{"compound": "CrNbHfN3 (chromium niobium hafnium nitride)", "space_group": "P3m1, no. 156", "method": "PET-OMat-S (machine-learned potential)", "remark": "not the ground state", "volume [Å³/atom]": 10.5}
{"compound": "monoclinic AlGaO3", "space_group": "C2/m", "expt.": "AlGaO3 (alloy, R-3c): band gap 6.45 eV (film, XPS energy-loss onset)", "method": "HSE06@PBE", "calculated smallest direct gap [eV]": 5.372}
{"compound": "Y2ScGaAlN5", "space_group": "Cm", "system": "+0.75% uniaxial strain along [100]", "method": "GGA-PBEsol", "energy relative to the unstrained cell [meV/atom]": 0.501, "uniaxial stress, positive in tension [GPa]": 1.995}
{"compound": "I2 O6 Zn1", "space_group": "P2_1, no. 4", "method": "GGA-PBEsol", "volume [Å³/atom]": 14.2}
{"compound": "SrPbZrTiO6", "space_group": "Pmm2", "method": "MACE-MPA-0 (machine-learned potential)", "volume [Å³/atom]": 14.0}
{"compound": "GaPN2O", "space_group": "Cm", "system": "+3% biaxial strain in the (001) plane", "method": "HSE06@PBE", "calculated smallest direct gap [eV]": 4.587}
{"compound": "Ge1 Mg2 O6 Ti1", "space_group": "R3, no. 146", "method": "GGA-PBE", "volume [Å³/atom]": 10.3}
{"compound": "CsKMgSe2 (cesium potassium magnesium selenide)", "space_group": "P-4m2, no. 115", "method": "GLLB-SC", "mean electron mass [m_e]": 0.37}
{"compound": "magnesium antimonide (Mg3Sb2)", "space_group": "Pn-3m, no. 224", "method": "LDA", "calculated smallest direct gap [eV]": 0.365}
{"compound": "B2 CoGa", "space_group": "Pm-3m", "expt.": "volume 11.92 Å³/atom (diffraction)", "method": "GGA-PBE", "volume [Å³/atom]": 12.0}
{"compound": "ordered Hf0.5Ti0.5O2", "space_group": "Pc, no. 7", "expt.": "HfTiO4 (orthorhombic alpha-PbO2 type, disordered, Pbcn): formation enthalpy -2034 kJ/mol (powder, 298 K, oxide-melt solution calorimetry with tabulated oxide enthalpies)", "method": "GGA-PBE", "remark": "doubtful: it includes the strain energy of another functional's geometry", "energy of formation [eV/atom]": -3.43}
{"compound": "platinum diantimonide (PtSb2)", "space_group": "P31m, no. 157", "system": "using the PtBi2 cell parameters", "method": "r²SCAN", "mean distance to the nearest neighbour [Å]": 2.697, "mean distance from the Sb site to its 3 nearest neighbours [Å]": 2.714}